Calculated properties

MgZnRb2F6 (Fm-3m); PET-MAD-S 1.6 (machine-learned potential); mean atomic volume 14 Å³/atom
BaSrY4O8 (F-43m); PBEsol; mean atomic volume 17 Å³/atom
CaAg2In (Fm-3m); TM; mean atomic volume 21 Å³/atom
MoNi4 (I4/m); r2SCAN; mean atomic volume 11 Å³/atom [expt.: volume = 11.66 Å³/atom (diffraction)]
fluorite-type nickel disilicide; PBEsol; mean atomic volume 13 Å³/atom [expt.: volume = 13.17 Å³/atom (diffraction)]
LuTi2Ga4 (I4/mmm), +1.2% uniaxial strain parallel to [001]; PBEsol; mean atomic volume 17 Å³/atom
lithium orthoniobate (I4/mmm), at 3 GPa; PBEsol; mean atomic volume 9 Å³/atom [expt.: Li3NbO4 (C2/m) at ambient pressure: volume = 9.48 Å³/atom (300 K, diffraction)]
Hf2Mo3VC6 (P3m1); SG4; mean atomic volume 11 Å³/atom
CoRuAu2 (I-4m2); SevenNet-0 (machine-learned potential) (remark: doubtful: it relaxed to a cell whose proportions differ from the given one's by over 8%); mean atomic volume 15 Å³/atom
MgCdInBi (Pmmm), -2.4% uniaxial strain parallel to [001]; LDA; mean atomic volume 24 Å³/atom
GeCu2O4 (Fddd), biaxial ε_∥ = -1%, (110) plane; r2SCAN; mean atomic volume 11 Å³/atom
ZnGa2GeO6 (P-3m1); r2SCAN+D3(BJ)-ATM; mean atomic volume 11 Å³/atom